Calculated properties

[MACE-MPA-0 (machine-learned potential)] Ag4Zn2SiGeSe4Te4 (C2): V/N = 28.2 Å3/atom
[r2SCAN+rVV10] Ge3H12AlN (R3m): V/N = 12.1 Å3/atom
[PET-OMat-S (machine-learned potential)] Lu3NiGa2Al3 (P-62m): V/N = 18.6 Å3/atom
[r2SCAN] Ga8Si3GeO4 (C2), -3% biaxial strain parallel to (100): V/N = 16.1 Å3/atom
[PBEsol] VFe8 (I4/mmm), +1.5% biaxial strain parallel to (001) (remark: doubtful): V/N = 11.2 Å3/atom
[r2SCAN] TiRuIr2Si5 (P3m1): V/N = 15.6 Å3/atom
[r2SCAN] ZrNb2VN4 (P2/m), ↑↓↑↓ spin stacking of (100) planes: V/N = 10.8 Å3/atom
[HSE06] Mg3Hg2SeTe4 (R3m), +1% biaxial strain parallel to (0001): V/N = 33.3 Å3/atom
[r2SCAN] Hf3MnPd12 (P4/mmm): V/N = 15.6 Å3/atom
[PET-OMat-S (machine-learned potential)] zirconium(IV) nitride (R-3m): V/N = 12.4 Å3/atom; vs observed: Zr3N4 (I-43d): volume = 10.94 Å³/atom (diffraction)
[r2SCAN] Mg2Mo3O8 (C2/m): V/N = 10.9 Å3/atom; vs observed: Mg2Mo3O8 (P63mc): volume = 10.93 Å³/atom (293 K, diffraction)
[PET-OMat-S (machine-learned potential)] La3Zn4Sn2 (C2/m): V/N = 25.5 Å3/atom